DFT results

## Sc₂PSe [P4/mmm, #123]
mBEEF results
E_f: -1.68 eV/atom

## MnFe [P4/mmm, #123]
PBEsol+DMFT results
highest long-lived on-site d-electron moment in the paramagnetic (PM) phase: 0.661 μ_B
instantaneous d-shell moment (maximum over sites): 2.137 μ_B
ratio of the quasiparticle effective mass to the band mass: 1.819

## CuPt-ordered GaAlAs2 [R3m], at 0.5 GPa
r²SCAN results
lowest zone-centre optic mode frequency (negative when imaginary): 69.17 cm⁻¹
mean phonon thermal conductivity κph at a temperature of 300 K: 43.78 W/(m K)
phonon thermal conductivity perpendicular to the c-axis at 300 K: 45.94 W/(m K)
c-axis lattice thermal conductivity at 300 K: 39.45 W/(m K)
κl,avg (300 K, no isotope scattering): 44.59 W/(m K)
measured: Al0.5Ga0.5As (alloy, F-43m) at ambient pressure: thermal conductivity 11 W/(m K) (alloy)

## LiZrPtIn [F4̄3m, #216], ε_biax = -1% in the (001) plane
DD-PBE0 results
calculated Eg^dir: 1.801 eV

## MgY₂O₄ [Cmcm, #63]
r²SCAN results
ε∞ (isotropic average): 3.842
long-wavelength refractive index n∞ averaged over polarisation directions: 1.960

## Li₂CdI₄ [I4̄2m, #121]
r²SCAN results
remark: without LO-TO splitting
highest phonon wavenumber at q = 0 (without LO–TO splitting): 288 cm⁻¹

## RbH [R3m], on the lattice of CsH
WC results
calculated Eg^dir: 2.826 eV
measured: unstrained RbH (Fm-3m): optical gap 4.91 eV (at an unstated temperature, by optical transmission)

## ScLaPt₂Al₂ [P3̄m1, #164], at 8 gigapascals
PBEsol results
density of states N(E) averaged over approximately EF ± 0.2 eV: 0.561 states/eV per atom

## HfSnO₄ [Cmmm, #65]
r²SCAN results
ε∞ (isotropic average): 4.177
long-wavelength refractive index n∞ averaged over polarisation directions: 2.044

## Mg2HgPb [Fm-3m]
BLYP results
B0: 32 GPa

## Y2Fe2CSi2 [C2/m], at 6 GPa
r2SCAN+SOC results
average volume per atom: 14.7 Å^3/atom

## Cd₂AsI [I4̄2d, #122], at 3 gigapascals
SevenNet-0 (machine-learned potential) results
average volume per atom: 32.6 Å^3/atom

## InAl3N4 [Amm2], -1.6% uniaxial strain along [100]
PET-OMat-S (machine-learned potential) results
strain energy Es: 2.577 meV/atom
uniaxial stress (tension positive): -4.358 GPa

## IrAlS [Pmn2₁, #31]
MS2 results
hole conductivity effective mass (directional harmonic mean): 0.441 m0

## NiAuSn₂ [P3̄m1, #164]
HSE06 results
remark: doubtful: it includes the strain energy of another functional's geometry
E_f: -0.23 eV/atom

## Na₂Li₂Cd₂Se₃S [C2, #5]
r²SCAN results
⟨dNN⟩ (Na site, 20-fold coordination): 3.813 Å

## Sr2CN2F2 [P-3m1], +0.5% uniaxial strain along [1-100]
optB88-vdW results
average volume per atom: 16.9 Å^3/atom

## RbNaCdTe₂ [I4̄m2, #119]
r²SCAN results
E_f: -0.98 eV/atom

## MnAu₂ [I4/mmm, #139]
PBEsol results
average volume per atom: 16.0 Å^3/atom

## ordered Ti₀.₅Hf₀.₅C [R3̄m, #166]
LDA results
average volume per atom: 10.9 Å^3/atom

## Heusler TiCu2In [Fm-3m]
PBEsol+SOC results
density of states N(E) averaged over approximately EF ± 0.2 eV: 0.484 states/eV per atom
Fermi velocity averaged over the Fermi surface: 4.388 10⁵ m/s

## Ag₂ZnSiO₄ [I4̄2m, #121]
SevenNet-0 (machine-learned potential) results
remark: without LO-TO splitting
highest phonon wavenumber at q = 0 (without LO–TO splitting): 810 cm⁻¹

## ScVB₄ [P6/mmm, #191]
r²SCAN results
room-temperature resistivity: 10.9 uOhm cm

## CaAu₅ [F4̄3m, #216]
LDA results
E_f: -0.42 eV/atom